Formula & Space group & Case & Functional & Remark & Result & expt. \\
\hline
cubic double perovskite strontium chromium rhenium oxide & - & - & PW91 & doubtful & total magnetic moment per atom 0.10 μ_B/atom & Sr2CrReO6 (Fm-3m): saturation moment per atom 0.129 μB (film, magnetometry) \\
Ba2ZrSnO6 & #123 & at 8 GPa & DFT (LDA) & - & volume 13.4 Å³ per atom & - \\
Ho2Co6Zn9Ge2 & #166 & - & DFT-PBE & - & volume 14.8 Å³ per atom & - \\
A-type lanthanum sesquioxide & - & -1.6% biaxial strain in the (0001) plane & TPSS & doubtful & directionally averaged hole effective mass (harmonic mean) 1.404 m_0 & - \\